First-principles data

cubic MgO in Fm-3m; PBE+D3(BJ); mean atomic volume: 9.3 Å³ per atom; vs lab value: volume 9.35 Å³/atom (300 K, diffraction)
pyrite-type IrO2; SevenNet-0 (machine-learned potential); mean atomic volume: 10.0 Å³ per atom; vs lab value: IrO2 (P42/mnm): volume 10.68 Å³/atom (diffraction)
tetragonal WO3 in P4/ncc; DFT (PBE); mean atomic volume: 14.2 Å³ per atom; vs lab value: volume 13.74 Å³/atom (diffraction)
ScInAl2O6 in R3; MACE-MPA-0 (machine-learned potential); mean atomic volume: 10.3 Å³ per atom
orthorhombic PtGe2 in Pnnm; PET-OMat-S (machine-learned potential); mean atomic volume: 18.2 Å³ per atom; vs lab value: volume 17.39 Å³/atom (diffraction)
trigonal ordered AlP0.5Sb0.5 in P3m1; SevenNet-0+D3(BJ) (machine-learned potential); mean atomic volume: 24.0 Å³ per atom
hexagonal ordered Zr0.5Hf0.5N in P-6m2; DFT (PBEsol); mean atomic volume: 11.6 Å³ per atom
hexagonal ZrScAg6 in P-6m2; DFT (r2SCAN); mean atomic volume: 18.5 Å³ per atom
orthorhombic TiW2 in Fmmm; EAM (force field); mean atomic volume: 16.4 Å³ per atom
monoclinic TiNbGe2Si2 in C2; DFT (PBEsol); mean atomic volume: 14.9 Å³ per atom
triclinic RbKH2In2B2P4O18 in P1; PBEsol+D3(BJ); mean atomic volume: 11.8 Å³ per atom
orthorhombic PtNiSi2 in Pmn21; PET-OMat-S (machine-learned potential); mean atomic volume: 13.8 Å³ per atom
PAsO4 in Pnma; r²SCAN+D3(BJ); mean atomic volume: 12.4 Å³ per atom; vs lab value: volume 12.71 Å³/atom (diffraction)
trigonal ZnHgSTe in P3m1; Stillinger-Weber (force field); mean atomic volume: 26.6 Å³ per atom
InGaAl2As2Sb2 in Fmm2; DFT (r2SCAN); mean atomic volume: 27.2 Å³ per atom
monoclinic CoNi2Al3 in P21/m; DFT (PBEsol); mean atomic volume: 11.6 Å³ per atom